Computed values

orthorhombic MgZn<sub>4</sub>S<sub>5</sub> (Imm2, no. 44), (100) slab, 3.8 Å film by PBEsol => electron affinity χ 3.24 eV
CuPt-ordered InGaP<sub>2</sub>, (11-20) slab, 4.0 Å film by PBEsol => electron affinity χ 3.73 eV
InGaSe<sub>2</sub>, two-dimensional (2D) nanosheet by HSE06@PBE (remark: doubtful) => electron affinity χ 3.38 eV
NaZnP (P4/nmm), (100) surface, 6.0 Å film by PBE+D3(BJ) => electron affinity χ 3.36 eV
ZrSe2 (P21/c), (100) surface, 6.4 Å film by PBEsol => electron affinity χ 5.11 eV; vs expt.: ZrSe2 (P-3m1): electron affinity = 5.02 eV ((001) face, photoemission threshold minus known band gap)
tetragonal Bi<sub>2</sub>O<sub>2</sub>Se (I4/mmm, no. 139), (101) slab, 3.7 Å film by PBEsol => electron affinity χ 3.44 eV
hexagonal WSeTe (P6<sub>3</sub>mc, no. 186), two-dimensional (2D) nanosheet, 2 layers by r2SCAN (remark: doubtful) => electron affinity χ 4.61 eV
monoclinic Li<sub>2</sub>HfO<sub>3</sub> (C2/c, no. 15), (010) slab, 8.9 Å film by HSE06@PBE => electron affinity χ 1.92 eV
cubic diamond (C), (110) slab, 8.8 Å film, hydrogen-capped by r2SCAN => electron affinity χ 0.61 eV
ZrSnS2Se2, sheet by r2SCAN => electron affinity χ 6.14 eV
Al3PAs2 (I-4m2), (100) surface, 10.0 Å film by revPBE => electron affinity χ 4.43 eV
TiO<sub>2</sub>, (001)-oriented film, about 9 Å thick, with Se for the outermost O by PBE => electron affinity χ 4.97 eV
ZrNCl, Br<sub>Cl</sub> center in a sheet, 1 in 8 by PBE (remark: doubtful) => electron affinity χ 4.56 eV
hexagonal GaS (P6<sub>3</sub>mc, no. 186), two-dimensional (2D) nanosheet, 3 layers by PBE0@PBE => electron affinity χ 3.41 eV
Hf3ZrS12, sheet by PBEsol => electron affinity χ 4.95 eV
LiNbO3-type LiTaO<sub>3</sub>, (11-20) slab, 10.3 Å film by WC => electron affinity χ 3.36 eV
NaInTe2 (I4/mcm), (101) surface, 10.8 Å film by PBEsol => electron affinity χ 4.05 eV
rhombohedral Hf<sub>3</sub>S<sub>5</sub>Se (R3, no. 146), two-dimensional (2D) nanosheet, 1 layer by r2SCAN+D3(BJ) => electron affinity χ 5.02 eV
tetragonal Cd<sub>3</sub>Hg<sub>2</sub>Se<sub>5</sub> (I-4m2, no. 119), (100) slab, 6.5 Å film by PBEsol => electron affinity χ 4.43 eV
orthorhombic Si<sub>3</sub>Ge<sub>2</sub>Sn (Imm2, no. 44), (100) slab, 8.0 Å film, hydrogen-capped by PBE => electron affinity χ 3.55 eV
trigonal SrCdSnH<sub>2</sub> (P3m1, no. 156), (11-20) slab, 14.2 Å film by r2SCAN => electron affinity χ 3.67 eV
trigonal AlYO<sub>3</sub> (P3m1, no. 156), (11-20) slab, 6.6 Å film by HSE06@PBE => electron affinity χ 1.30 eV
B3 AlAs, (110) slab, 10.1 Å film by PBEsol => electron affinity χ 4.66 eV; vs expt.: AlAs (F-43m): electron affinity = 3.5 eV (approximate value)
P, Ge<sub>P</sub> center in a sheet, 1 in 32 by r2SCAN => electron affinity χ 5.18 eV